rev-vdW-DF2 gives a 2D slab of ordered GeS<sub>0.5</sub>Se<sub>0.5</sub> [Pmc2<sub>1</sub>, no. 26] (4 layers) (remark: doubtful) an electron affinity χ of 4.13 eV.
PET-OMAD-S+D3(BJ) (machine-learned potential) predicts that BiSbSe2I2 [Pmc21] has a volume of 28.6 Å³/atom.
r2SCAN+D4 gives a neutral Se vacancy (next to 1 Bi and 5 Sb) in a sheet of BiSb3Se3Te3 (20-atom cell) (remark: doubtful) an electron affinity χ of 4.07 eV.
DFT-PBE predicts that MgTaNbO<sub>6</sub> [P4<sub>2</sub>nm, no. 102] has a volume of 11.7 Å³/atom.
DFT-PBE gives the Lu<sub>Zr</sub> defect in ZrPtSi [F-43m, no. 216] (1 in 8) a cell parameter a of 6.151 Å, an average distance from the impurity site to the 4 nearest atoms of 2.728 Å and a per-atom volume change ΔV/V<sub>0</sub> of 1.042 %.
DFT-PBE predicts that Tl6TaNbS4Se4 [Cmm2] (remark: doubtful) has a conduction-band effective mass of 1.02 m₀.
PBE+D3(BJ) predicts that ordered Si<sub>1.5</sub>Ge<sub>0.5</sub>C (100) [C2, no. 5] (15.2 Å film) has an ionization potential (IP) of 4.64 eV.
DFT-r2SCAN predicts that C14 HfAl<sub>2</sub> (10-10) (4.5 Å film) has a N(E) within ~0.2 eV of E<sub>F</sub> of 0.767 states/eV per atom.
DFT-PBE gives ordered ZnS<sub>0.5</sub>Se<sub>0.5</sub> (10-10) [P6<sub>3</sub>mc, no. 186] (10.3 Å film) a specific surface energy of 0.40 J m⁻².
DFT-PBE gives GaAl<sub>5</sub>Sb<sub>5</sub>As [Pmm2, no. 25] a heat of formation of -0.20 eV atom⁻¹.
PET-OMAD-S (machine-learned potential) predicts that ordered Sn<sub>0.25</sub>Si<sub>0.25</sub>Ge<sub>0.5</sub> [Cm, no. 8] has a v<sub>t</sub> (polycrystal) of 2.580 km/s and a Debye characteristic temperature from elastic data of 294.2 K.
WC gives ordered FeSe<sub>0.5</sub>Te<sub>0.5</sub> (11-20) [P-6m2, no. 187] (8.0 Å film) a magnetization M of 1.77 μ_B/atom.
PW91 gives the In<sub>Zn</sub> defect in ordered Mg<sub>0.5</sub>Zn<sub>0.5</sub>F<sub>2</sub> [Cmmm, no. 65] (1 in 4) (remark: doubtful: the moment doesn't fit the electron count, so bands are partly filled on this k-mesh) a theoretical largest E<sub>g</sub> near the Fermi energy of 3.612 eV and a theoretical electronic gap between occupied and empty levels of 0.000 eV.
DFT-PBE gives the In<sub>Al</sub> defect (site 2 of 2) in ordered Sr<sub>0.5</sub>Ca<sub>0.5</sub>Al<sub>2</sub>Si<sub>2</sub> [P2/m, no. 10] (12.5% In) a N(E) within ~0.4 eV of E<sub>F</sub> of 0.137 states/eV per atom.
SCAN predicts that CuAu-ordered GaAlAs2 [P-4m2] has a theoretical largest E<sub>g</sub> near the Fermi energy of 1.440 eV and a theoretical electronic gap between occupied and empty levels of 1.440 eV.
DFT-PBEsol gives TiSnSe<sub>4</sub> [Imma, no. 74] a volume of 24.1 Å³/atom.
optB88-vdW gives the V<sub>Sb</sub><sup>×</sup> defect in FeSbO<sub>4</sub> [Cmmm, no. 65] (24-atom cell) (remark: doubtful) a total spin moment per cell of 0.024 μ_B and a maximum atom-resolved spin moment of 2.762 μ_B.
In the lab, Al2SiO5 (Pnma) shows a band gap of 9.1 eV (single crystal, XPS valence edge plus core-level electron energy loss onset). HSE06@PBE predicts that sillimanite (Al2SiO5) [Pnma] has a theoretical largest E<sub>g</sub> near the Fermi energy of 7.089 eV and a theoretical electronic gap between occupied and empty levels of 7.089 eV.
DFT-PBEsol gives a sheet of TiSSe [P3m1] (1 layer) a N(E) within ~0.2 eV of E<sub>F</sub> of 0.269 states/eV per atom.
r2SCAN+SOC predicts that TaNbN (11-20) [P3m1, no. 156] (4.6 Å film) has an E<sub>vac</sub> − E<sub>F</sub> of 3.51 eV.
PBE0@PBE predicts that the (010) surface of In2AlPAs2 [Cm] (4.2 Å film) has a theoretical lowest direct band-gap energy E<sub>dir</sub> of 3.192 eV.
DFT-PBEsol predicts that YScTaNbO<sub>8</sub> [P2, no. 3] (remark: doubtful: it includes the strain energy of another functional's geometry) has an excess enthalpy over a mechanical mixture of P2 YScTa<sub>2</sub>O<sub>8</sub> and P2 YScNb<sub>2</sub>O<sub>8</sub> of 0.835 meV/atom.
Experimentally, undoped SnS2 (P-3m1) has a band gap of 2.17 eV. HSE06@PBE predicts that the P<sub>S</sub> defect in SnS<sub>2</sub> [I4<sub>1</sub>/amd, no. 141] (1 in 16) has a theoretical largest E<sub>g</sub> near the Fermi energy of 0.771 eV, a theoretical electronic gap between occupied and empty levels of 0.771 eV, a total spin moment per cell of 0.999 μ_B and a maximum atom-resolved spin moment of 0.244 μ_B.
DFT (LDA) predicts that hexagonal NiSe (10-10) [P6<sub>3</sub>/mmc, no. 194] (12.5 Å film) has a N(E) within ~0.2 eV of E<sub>F</sub> of 0.637 states/eV per atom.